Crystal & Symmetry & Case & Theory & Result & experiment \\
\hline
ZnReSiO2N2 & P-4m2 & - & r2SCAN & theoretical least direct gap 1.85 eV & - \\
Dy$_{2}$Hf$_{2}$O$_{7}$ & Fd-3m & - & r2SCAN & shear modulus 105 GPa; Young's modulus 265 GPa & - \\
CuAlTe2 & I-42d & - & HSE06 & theoretical least direct gap 2.22 eV; density 5.19 g/cm³; energy above competing phases -71 meV/atom & band gap 2.06 eV, density 5.5 g/cm³ (chalcopyrite) \\
KAlO$_{2}$ & Pna2$_{1}$ & - & r2SCAN & net moment 0.00 μB per atom & - \\
ordered Zn$_{7}$In$_{0.5}$Ga$_{1.5}$O$_{10}$ & P2$_{1}$/m & - & r2SCAN & shear modulus 47 GPa; Young's modulus 128 GPa & - \\
Pb$_{8}$Tc$_{2}$O$_{11}$ & P4/nnc & - & r2SCAN & bulk modulus 34 GPa & - \\
CuBe$_{2}$GaTe$_{4}$ & I-4 & - & HSE06 & theoretical band gap 1.61 eV & - \\
W$_{4}$Al$_{3}$B$_{4}$ & Immm & - & r2SCAN & net moment 0.00 μB per atom & - \\
CuSbF$_{6}$ & Fm-3m & - & r2SCAN & volume 16.4 Å³ per atom & - \\
ordered Mg$_{0.5}$Zn$_{0.5}$Al$_{2}$O$_{4}$ & F-43m & - & r2SCAN & theoretical band gap 5.27 eV & - \\
Pd$_{6}$AuAl & I4$_{1}$/amd & - & r2SCAN & bulk modulus 181 GPa & - \\
δ′-NbN & P6$_{3}$/mmc & no spin & r2SCAN & density 8.33 g/cm³; cohesive energy 6.91 eV/atom; states at Fermi level 0.173 per eV per atom & NbN (phase not stated): cohesive energy 347 kcal/mol; NbN (δ, cubic, B1 (rock-salt), Fm-3m): density 8.2 g/cm³ (directly measured density) \\
Sc$_{2}$HfFe$_{5}$Co & P-3m1 & - & r2SCAN & net moment 1.15 μB per atom & - \\
α-La$_{2}$S$_{3}$ & - & - & r²SCAN+rVV10 & volume 24.9 Å³ per atom & volume 25.78 Å³/atom (diffraction) \\
Th2N2Te & I4/mmm & - & HSE06 & theoretical band gap 2.37 eV & - \\
CsNa$_{2}$BO$_{3}$ & Pmmn & - & r2SCAN & energy of formation -2.13 eV per atom & - \\